compound  space group  method  result  experiment
cubic CsRbF₂  Fd3̄m  PET-OMAD, quasi-harmonic to first order (on a structure that the potential relaxed and DFT didn't)  MLIP-predicted CLTE at room temperature, averaged over the three axes 42.1 10⁻⁶/K; thermodynamic Grüneisen parameter at room temperature computed with a machine-learned interatomic potential 1.94; MLIP-predicted coefficient of thermal expansion α_a at room temperature 42.1 10⁻⁶/K; α_b (300 K, MLIP) 42.1 10⁻⁶/K; thermal expansion coefficient along the c axis at room temperature from a machine-learned potential 42.1 10⁻⁶/K  -
tetragonal Cs₃CuO₂  P4₂/mnm  r2SCAN meta-GGA  volume 27.7 Å^3/atom  -
monoclinic Zr₃N₃ICl₃  C2/m  HSE06 hybrid DFT  calculated smallest direct band-gap energy E_g,dir 1.85 eV  -
zinc-blende CaO  -  r2SCAN meta-GGA  heat of formation -2.97 eV/atom  CaO (lime, Fm-3m): formation enthalpy -635.09 kJ/mol (298 K, calorimetry)
monoclinic CsCr₃O₈  C2/m  r2SCAN meta-GGA  volume 16.6 Å^3/atom  CsCr3O8 (Pnma): volume 15.12 Å³/atom (diffraction)
scheelite GdTaO₄  -  r2SCAN meta-GGA  maximum on-site magnetic moment 6.89 μ_B; saturation magnetic polarisation J_s 0.00 T; energy of the lowest non-ferromagnetic order relative to the ferromagnetic state -1 meV per magnetic atom  GdTaO4 (C2/c): saturation moment per atom 1.147 μB (powder, saturating magnetisation at 2 K and 9 T)
rhombohedral Zn₂AlCr₃Te₈  R3̄m  r2SCAN meta-GGA  calculated band gap 0.56 eV  -
orthorhombic V₃GeH₂  Ama2  r2SCAN meta-GGA  total magnetic moment per atom 0.00 μ_B/atom  -
Ba2Fe2O5  Cm  r2SCAN meta-GGA  crystallographic density D_x 5.35 g cm⁻³; decomposition energy (negative if stable) 6 meV per atom; cohesive energy of the solid 5.39 eV/atom  -
rhombohedral Mo₂(SO₄)₃  R3̄  r2SCAN meta-GGA  total magnetic moment per atom 0.00 μ_B/atom  -
trigonal NaMg₃InTe₅  P3m1  r2SCAN+rVV10  crystallographic density D_x 4.42 g cm⁻³; decomposition energy (negative if stable) 26 meV per atom; cohesive energy of the solid 3.06 eV/atom  -
triclinic BaAuF₇  P1̄  r2SCAN meta-GGA  total magnetic moment per atom 0.00 μ_B/atom  -